First-principles data

crystal; space group; system; functional; remark; ε_inf; experiment
AlAs; -; -; HSEsol; -; 8.20; electronic permittivity 8.16 (sphalerite, extrapolated to high frequency)
KTiO(AsO4); Pna21; -; LDA; -; 3.86; -
alpha-Li3BO3; -; -; HSE06; -; 2.48; -
tetragonal scheelite BiVO4; -; -; PBE; -; 6.95; -
rock-salt CsF; Fm-3m; -; B3LYP; -; 2.15; electronic permittivity 2.16 (293 K)
cubic Sc2O3; Ia-3; -; r2SCANh; -; 4.02; electronic permittivity 4 (from n squared)
Ba3MgSb2O9; P63/mmc; -; r2SCAN; -; 3.69; -
green phase BaHo2CuO5; -; -; LDA; -; 8.74; -
weissbergite (TlSbS2); P-1; -; r2SCANh; -; 7.81; electronic permittivity 10.732 (300 K, refractive index dispersion)
rock-salt BaO; -; based on the r2SCAN crystal structure; r2SCAN with independent particles and r2SCAN's gap; -; 3.99; electronic permittivity 3.8 (rock-salt)
orthoferrite YbFeO3; Pnma; -; PBE0; -; 5.00; -
wurtzite CdS; P63mc; on the r2SCAN+rVV10 structure; r2SCAN; -; 5.39; electronic permittivity 5.26
zinc-blende AlP; F-43m; -; r2SCAN; -; 7.26; electronic permittivity 7.54
FeBr2; P-3m1; using the Hubbard-U-corrected r2SCAN-rVV10 structure; r2SCAN+U+rVV10 with independent particles and r2SCAN+U+rVV10's gap; -; 4.30; -
α-BiB3O6; C2; on the r2SCAN structure; r2SCAN with independent particles and HSE06's gap; -; 3.25; electronic permittivity 3.3 (monoclinic, single crystal, along c, 300 K, polarized IR reflectivity)
natisite-type Li2TiGeO5; -; -; LDA; -; 3.85; -
tetragonal CaWO4; -; -; revPBE; -; 3.60; electronic permittivity 3.65 (scheelite, in the basal plane)
ErFeO3; Pnma; -; HSEsol; -; 5.03; -
rock-salt SrO; Fm-3m; -; BLYP; -; 3.66; electronic permittivity 3.31 (square of refractive index, labelled sodium D line)
thortveitite-type Mn2P2O7; C2/m; -; PBE+D3; D3 may have made this false; 3.47; -
KCl; -; -; PBE+D3; -; 2.34; electronic permittivity 2.13 (NaCl type)
ZnTe; F-43m; on the r2SCAN+rVV10 structure; HSE06; on the structure from r²SCAN+rVV10; 7.33; electronic permittivity 7.3 (optical dielectric constant)
Ba3NiTa2O9; P-3m1; -; HSEsol; -; 4.41; -
double perovskite Ba2MgWO6; Fm-3m; -; PBEsol; -; 4.62; -